Calculated properties

1. Sc3As2Se (P-3m1): r²SCAN+rVV10 cell volume per atom 20.3 A^3/atom
2. K2Ni3F8 (R-3m): r²SCAN+U (remark: the magnetic order is undecided) net spin moment 0.46 μB/atom
3. Ag$_2$BeSiTe$_4$ (I$\bar{4}$2m): G0W0 with spin-orbit coupling calculated E$_{gap}$ 0.84 eV
4. FeSi-type ReSi: r2SCAN shear modulus of elasticity 99 GPa, modulus of elasticity in tension 265 GPa
5. γ''-NbNi3 (I4/mmm), (110) surface, no spin: r2SCAN surface energy per unit area 2.76 J/m^2
6. CaMgAu (Pnma): r2SCAN shear modulus of elasticity 23 GPa, modulus of elasticity in tension 60 GPa
7. KBaPrWO$_6$ (F$\bar{4}$3m): HSE06 (remark: 4f levels left out) calculated E$_{gap}$ 3.87 eV
8. La$_3$RuSn$_2$ (Pnma): r2SCAN E$_f$ -0.73 eV per atom
9. Pb$_5$ZrTi$_4$O$_{15}$ (Cmm2): HSEsol net spin moment 0.00 μB/atom
10. MgAl2S4 (Fd-3m): GW (G₀W₀@r²SCAN) calculated E$_{gap}$ 4.25 eV [expt.: MgAl2S4 (Pnma): band gap = 4.33 eV (single crystal, 13 K, optical absorption)]
11. alpha-Al$_2$O$_3$: rev-vdW-DF2 cell volume per atom 8.7 A^3/atom [expt.: volume = 8.50 Å³/atom (diffraction)]
12. Dy$_3$Cu$_6$Sn$_5$ (Immm): r²SCAN+rVV10 E$_f$ -0.46 eV per atom
13. Na$_3$BN$_2$ (P2$_1$/c): HSE06 calculated minimum direct band gap 3.08 eV
14. ZnSn(BO$_3$)$_2$(10$\bar{1}$7) surface (R$\bar{3}$): r²SCAN+rVV10 surface energy per unit area 1.17 J/m^2
15. YMg$_8$Cu$_4$(1 0 0) surface (I4/mmm): r2SCAN surface energy per unit area 1.00 J/m^2
16. BaGa2SiS6 (P1): r2SCAN calculated E$_{gap}$ 3.24 eV [expt.: BaGa2SiS6 (alloy, R3): band gap = 3.75 eV]
17. Sr$_{24}$Hf$_3$ReO$_{32}$ (Pm$\bar{3}$m): HSEsol calculated E$_{gap}$ 2.54 eV
18. Zr$_2$Tc$_3$Si$_4$ (C2/c): r2SCAN (remark: the magnetic order is undecided) net spin moment 0.00 μB/atom
19. pyrochlore Sm$_2$Ti$_2$O$_7$: r²SCAN+rVV10 density 6.34 g/cm^3, formation energy with respect to competing phases 28 meV atom⁻¹
20. GdMg2Sn (I4/mmm): r2SCAN E$_f$ -0.29 eV per atom
21. Na$_2$Se$_2$O$_7$ (P$\bar{1}$): r2SCAN high-frequency dielectric constant ε$_∞$ (r2SCAN) 2.62
22. Zr7TcO16 (P1): r2SCAN E$_f$ -3.43 eV per atom
23. sperrylite (PtAs$_2$): r2SCAN energy cost of the most favourable interchange of two atoms of different species 4.40 eV
24. Ca2Fe2O5 (Ima2): HSE06 cell volume per atom 12.4 A^3/atom [expt.: Ca2Fe2O5 (Pnma): volume = 12.38 Å³/atom (diffraction)]